W2Se3Te (space group P3m1), -3% biaxial strain in the (0001) plane | LDA | calculated minimum direct energy gap 1.156 eV
orthorhombic silicon disulfide, uniaxially strained by -1% along [100] | LDA | calculated minimum direct energy gap 3.143 eV
PbGe<sub>2</sub>S<sub>2</sub>Se (space group Cmc2<sub>1</sub>) | LDA | calculated minimum direct energy gap 1.125 eV
In<sub>2</sub>AlP<sub>3</sub> (space group C222<sub>1</sub>) | HSE12 | calculated minimum direct energy gap 2.467 eV
Fr<sub>2</sub>KInH<sub>2</sub>F<sub>4</sub> (space group I4/mmm) | HSE | calculated minimum direct energy gap 6.443 eV | Hill shear modulus 14.00 GPa | Hill Young's modulus E<sub>H</sub> 35.79 GPa | elastic constant C<sub>11</sub> 53.67 GPa | elastic constant C<sub>12</sub> 22.59 GPa | elastic constant C<sub>13</sub> 14.07 GPa
CdZn<sub>3</sub>SeTe<sub>3</sub> (space group Amm2), +1% biaxial strain in (010), no Poisson relaxation | HSE | calculated minimum direct energy gap 1.702 eV
Be<sub>3</sub>ZnTe<sub>4</sub> (space group P-43m) | SCAN0 | calculated minimum direct energy gap 3.472 eV
ScGaAl<sub>2</sub>N<sub>4</sub> (space group Pmm2) | DD-RSH-CAM | calculated minimum direct energy gap 4.544 eV
KLi<sub>2</sub>F<sub>3</sub> (space group I4/mmm) | HSE | calculated minimum direct energy gap 9.401 eV
Mg<sub>2</sub>SeI<sub>2</sub> (space group P-3m1), at the lattice parameters of Mg<sub>2</sub>SeBr<sub>2</sub> | HSE06+D3(BJ) | calculated minimum direct energy gap 4.194 eV
AlBN2 (space group Pc), +1.5% uniaxial strain along [001], other dimensions held | rev-vdW-DF2 | calculated minimum direct energy gap 3.107 eV
rutile tin dioxide | HISS | calculated minimum direct energy gap 4.389 eV [experiment: band gap = 3.5 eV (n-type electrode)]
KRhTe2 (space group P-3m1) | HSE | calculated minimum direct energy gap 1.516 eV
AlN (space group F-43m), -0.5% uniaxial strain along [111] | sX-LDA | calculated minimum direct energy gap 5.165 eV [experiment: AlN (F-43m): smallest direct gap = 5.93 eV (film, spectroscopic ellipsometry)]
SrMoO4 (space group Cmcm) | HSE | calculated minimum direct energy gap 5.404 eV
Mg2AlGa3O8 (space group R-3m), +1.5% shear strain between [11-20] and [1-100] | HSE | calculated minimum direct energy gap 5.376 eV | E<sub>strain</sub> 0.736 meV per atom | shear component of the stress tensor 1.553 GPa
B<sub>2</sub>NP (space group Pmn2<sub>1</sub>), [100]–[010] shear strain: +3.6% | GGA-PBEsol (remark: doubtful: the gap is so narrow that the bands may be crossed or inverted) | calculated minimum direct energy gap 0.667 eV
RbKScF<sub>5</sub> (space group Pmmm) | GGA-PBEsol | calculated minimum direct energy gap 6.480 eV
ordered Mg<sub>0.4</sub>Cd<sub>0.6</sub>Te (space group I-4m2), [100] axis strained by +2.4%, remaining dimensions unchanged | HSE | calculated minimum direct energy gap 1.990 eV [experiment: Mg0.4Cd0.6Te (alloy, F-43m): band gap = 2.35 eV (film, 5 K)]
MoSSe (space group Cm), +2.25% (100) biaxial strain | HISS+SOC | calculated minimum direct energy gap 1.543 eV
Cd<sub>3</sub>Zn<sub>2</sub>STe<sub>4</sub> (space group Cm), -2.4% (010) biaxial strain | HSE | calculated minimum direct energy gap 1.713 eV | E<sub>strain</sub> 9.091 meV per atom | average in-plane stress (σ<sub>xx</sub> + σ<sub>yy</sub>)/2 (tensile > 0) -1.997 GPa
InAlB<sub>2</sub>P<sub>4</sub> (space group Pmm2), P = 10 GPa | HSE | calculated minimum direct energy gap 0.908 eV
Hg<sub>2</sub>MgTe<sub>3</sub> (space group Imm2) | HSE | calculated minimum direct energy gap 0.965 eV
TiSi5C6 (space group P3m1) | r2SCAN+D3(BJ) | calculated minimum direct energy gap 1.449 eV
zinc-blende cadmium sulphide (space group F-43m), [110]–[001] shear strain: +4.5% | evGW@r2SCAN | calculated minimum direct energy gap 2.382 eV [experiment: unstrained CdS (sphalerite, F-43m): band gap = 2.42 eV (298 K)]
BeSe (space group P42/mnm) | LDA | calculated minimum direct energy gap 3.294 eV [experiment: BeSe (zincblende, F-43m): smallest direct gap = 5.5 eV (direct gap at zone centre)]
BeCd2Te3 (space group P3m1) | HSE | calculated minimum direct energy gap 1.898 eV
InGa<sub>3</sub>P<sub>3</sub>As (space group R3m), -1% (0001) biaxial strain | HSE | calculated minimum direct energy gap 1.187 eV | E<sub>strain</sub> 2.443 meV per atom | average in-plane stress (σ<sub>xx</sub> + σ<sub>yy</sub>)/2 (tensile > 0) -1.783 GPa
gamma-germanium nitride (space group Fd-3m) | evGW0@PBEsol | calculated minimum direct energy gap 3.346 eV
Lu3ScC2F4 (space group Cm) | r²SCAN | calculated minimum direct energy gap 1.291 eV
alpha-Ga2O3 (space group R-3c) | GGA-PBEsol | calculated minimum direct energy gap 2.926 eV [experiment: smallest direct gap = 5.3 eV (α (corundum))]
Sc<sub>2</sub>InAlN<sub>4</sub> (space group Cmmm) | rMS-RPBEl | calculated minimum direct energy gap 1.244 eV